Calculated properties

formula; space group; case; theory; remark; result; measured
Rh5Ni; P4/mmm; -1% uniaxial strain along [001]; HSE06; -; calculated electronic band gap 0.00 eV; -
MgLu3O; Pmmm; -; r²SCAN+D3(BJ); -; calculated electronic band gap 0.00 eV; -
Nb2HfC3; Immm; on the lattice of Nb2TiC3; HSE06; -; calculated electronic band gap 0.00 eV; -
bismuth selenide chloride; P63mc; on the lattice of BiTeCl; rev-vdW-DF2; -; calculated electronic band gap 1.17 eV; -
Ca4BiTe2Br; I4/mmm; at 1 GPa; r²SCAN+D3(BJ)-ATM+SOC; -; atomic volume 30.8 Å³/atom; -
columbite magnesium metaniobate; -; -; HSE06; -; calculated electronic band gap 5.20 eV; optical gap = 4.2 eV (single crystal, 15 K, optical absorption edge)
Nb3Se; Pm-3n; -; PBEsol; -; bulk modulus 176 GPa; -
Sr3CaBr8; I4/mmm; -1.5% uniaxial strain along [001]; PBEsol; -; "E_strained − E_unstrained 1.403 meV atom⁻¹; σ (uniaxial, tension positive) -0.957 GPa"; -
Hg3Se2Te; P3m1; -; PET-OMat-S (machine-learned potential); -; "GH 13.57 GPa; isotropic Young's modulus in the Voigt–Reuss–Hill (VRH) scheme 36.31 GPa; elastic constant C11 60.52 GPa; elastic constant C12 27.37 GPa; elastic constant C13 23.92 GPa; elastic constant C33 64.91 GPa"; -
Ta3W; P2/m; -; LDA; -; "electronic DOS in a window of about ±0.2 eV centered on the Fermi energy 0.968 states/eV per atom; mean Fermi velocity ⟨vF⟩ 5.167 10⁵ m/s"; -
GaAl2BN4; I-42m; -; PET-OMAD-S (machine-learned potential); -; "elastic constant C44 201.3 GPa; Poisson's ratio (Voigt–Reuss–Hill average) 0.228; estimated Vickers hardness (empirical correlation) 22.23 GPa; polycrystalline longitudinal sound velocity 9.944 km s⁻¹; transverse acoustic velocity vT in polycrystalline form 5.906 km s⁻¹; Debye temperature ΘD from the average sound velocity 923.6 K"; -
YCuSnS3; Ama2; -; PBEsol; without LO-TO splitting; ω_max(Γ) 300 cm^-1; -
La2HfZrGe2; Immm; -; HSE06; -; calculated electronic band gap 0.00 eV; -
Au2SnCuIn2; P-4m2; -; r²SCAN+SOC; -; calculated electronic band gap 0.00 eV; -
AgAu5In2; I4/mmm; -; r2SCAN; doubtful: the cell and its end members may not have kept one structure; mixing energy relative to Ag3In and Au3In in the Pm-3m structure -24.67 meV atom⁻¹; -
Co3Ag2Ni; C2/m; -; rev-vdW-DF2; -; "electronic DOS in a window of about ±0.2 eV centered on the Fermi energy 1.053 states/eV per atom; DOS spin polarization near EF -66.92 %; maximum local spin moment 1.663 μ_B"; -
Mg2Mn2S3Se; R3m; -; r2SCAN; not the ground state; frequency of the lowest Γ-point optical mode (negative values denote imaginary frequencies) 41.74 cm^-1; -
TaV3Rh4; I4/mmm; -; PET-OMat-S (machine-learned potential); -; bulk modulus 213 GPa; -
Ba2GeTe5; Cm; -; HSE06; -; atomic volume 38.6 Å³/atom; -
Nb6TiPt; Pm-3; -; r2SCAN; -; "theoretical density 9.429 g cm⁻³; mean distance to the closest neighbouring atom 2.669 Å; a 5.204 Å; ⟨dNN⟩ (Ti site, 12-fold coordination) 2.912 Å"; -
LaTaN2S; P4mm; -; r2SCAN; -; E_form -1.73 eV per atom; -
Zr4TiNb3Ge4; I-42m; -; MACE-MPA-0 (machine-learned potential); -; atomic volume 18.6 Å³/atom; -
VB3; R-3m; -; LDA; -; electronic DOS in a window of about ±0.2 eV centered on the Fermi energy 0.252 states/eV per atom; -
Pb2TeBr2; R-3m; on the lattice of Pb2TeI2; r²SCAN+rVV10; without LO-TO splitting; ω_max(Γ) 123 cm^-1; -
Cs2AgTlCl2F4; I4/mmm; -; LDA; -; calculated electronic band gap 0.65 eV; -
scandium orthoniobate; F-43m; -; r2SCAN; -; static dielectric constant κ 4.6; -
Sr6Ca2N4Se; R3m; -0.8% biaxial strain in the (0001) plane; HSE06; -; "a 7.704 Å; cell parameter along the c axis 20.05 Å; theoretical density 3.582 g cm⁻³; mean distance to the closest neighbouring atom 2.558 Å; d_min(Ca–first shell) 2.441 Å; longest center-to-vertex distance in the Ca coordination polyhedron 2.678 Å"; -
Cd4ZnS5; R3m; -; optB88-vdW; -; calculated electronic band gap 1.13 eV; -
NaCl-type calcium monotelluride; -; -3.6% biaxial strain in the (001) plane; GW (G0W0 from PBE); -; calculated electronic band gap 2.48 eV; unstrained CaTe (Fm-3m): optical gap = 4.1 eV
aluminium monoxycarbide; R-3m; +2.25% biaxial strain in the (10-10) plane; PBE0; -; calculated lowest direct bandgap 2.156 eV; -
gallia; Pbcn; -; HSE06; -; calculated electronic band gap 4.32 eV; Ga2O3 (β, C2/m): band gap = 4.6 eV
Cs2CdO2; I4/mmm; -; r2SCAN; doubtful; hole effective mass (harmonic mean over directions) 1.959 m₀; -